Simulation summary

With GGA-PBEsol, we obtain for In2GaAsBi2 [I-4m2, #119] an atomic volume of 32.5 Å3/atom. With HSE12s, we obtain for Ag2ZnGeTe4 [I-42m] an atomic volume of 30.9 Å3/atom. Calculations on ordered Cd0.5Zn0.5Te [Pmc2_1, #26] with PET-MAD-S 1.6 (machine-learned potential) yield an atomic volume of 31.7 Å3/atom. With LDA, we obtain for MgSc2Pd3 [P4/mmm, #123] an atomic volume of 16.3 Å3/atom. Calculations on ZrTa2NbSi2 [Cm, #8] with MACE-MPA-0 (machine-learned potential) yield an atomic volume of 17.0 Å3/atom. Calculations on Li2AuGa [F-43m] with r²SCAN yield an atomic volume of 14.7 Å3/atom. In the lab, it shows a volume of 14.81 Å³/atom (diffraction). With r²SCAN, we obtain for InGaPBi [P222_1, #17] an atomic volume of 28.5 Å3/atom. With LDA, we obtain for PdNiGe [P4/nmm, #129] an atomic volume of 13.0 Å3/atom. With r2SCAN+D3(BJ), we obtain for ZrTi2O6 [Cm] an atomic volume of 11.5 Å3/atom. Calculations on Sc2ZnSb [Amm2, #38] with PET-OMAD-S (machine-learned potential) yield an atomic volume of 20.9 Å3/atom. Calculations on SrAgSb [P-6m2, #187] with GGA-PBEsol yield an atomic volume of 28.2 Å3/atom. When SrAgSb (P63/mmc) is measured, the volume is 27.93 Å³/atom (diffraction). With MS-B86bl, we obtain for CaPbHf2O6 [Imm2, #44] an atomic volume of 13.5 Å3/atom. With r²SCAN, we obtain for TaRuRhNi [Pmmm, #47] an atomic volume of 13.7 Å3/atom. With r2SCAN+D3(BJ)-ATM, we obtain for TiZn2Si [C2/m, #12] an atomic volume of 13.8 Å3/atom. Calculations on ordered Sn0.2Si0.8 [C2/m, #12] with GGA-PBEsol yield an atomic volume of 22.5 Å3/atom. Calculations on ordered InSBr0.5I0.5 [Cm, #8] with HSE06+D3 yield an atomic volume of 31.6 Å3/atom. With GGA-PBEsol, we obtain for BeMg4S3Te2 [R3m] an atomic volume of 24.6 Å3/atom. With N12, we obtain for ordered Cd0.6Zn0.2Hg0.2Se0.6Te0.4 [Cm, #8] an atomic volume of 29.6 Å3/atom. With r2SCAN+SOC, we obtain for BaSrGa2Ge2 [P4mm] an atomic volume of 27.5 Å3/atom. Calculations on ordered Zn0.5Cd0.5SnPAs [C2, #5] (+2% uniaxial strain along [001]) with GGA-PBEsol yield an atomic volume of 25.1 Å3/atom. Calculations on VTaNb [I4mm, #107] with HSE yield an atomic volume of 16.4 Å3/atom. Calculations on Cd2Nb2S7 [C2/m, #12] with MS1 yield an atomic volume of 27.4 Å3/atom. Calculations on CsKMg2Sb2 [P4mm] with LDA yield an atomic volume of 32.1 Å3/atom. With mBEEF, we obtain for MoPt4 [I4/m, #87] (-1% biaxial strain in the (001) plane) an atomic volume of 14.5 Å3/atom. Calculations on rhombohedral double perovskite Ba2BiSbO6 with PBEsol+U+D3(BJ) yield an atomic volume of 15.2 Å3/atom. In the lab, Ba2BiSbO6 (R-3) shows a volume of 15.66 Å³/atom (diffraction). Calculations on BaLiP [P6_3/mmc, #194] with GGA-PBEsol yield an atomic volume of 24.7 Å3/atom. With GGA-PBEsol, we obtain for GaPS2Se2 [P1, #1] an atomic volume of 23.8 Å3/atom. Calculations on NaCu2Ag3Cl6 [C2, #5] with GGA-PBEsol yield an atomic volume of 23.3 Å3/atom. With r2SCAN+D4, we obtain for RbSrBi [P4/nmm, #129] an atomic volume of 47.6 Å3/atom. With HSE, we obtain for Sc2TiS4 [Cmmm, #65] an atomic volume of 19.0 Å3/atom. With HSE, we obtain for TiAg [Pmma, #51] an atomic volume of 17.4 Å3/atom. In the lab, TiAg (P4/mmm) shows a volume of 17.17 Å³/atom (diffraction). With r²SCAN, we obtain for CaYCuSi [F-43m, #216] an atomic volume of 21.6 Å3/atom.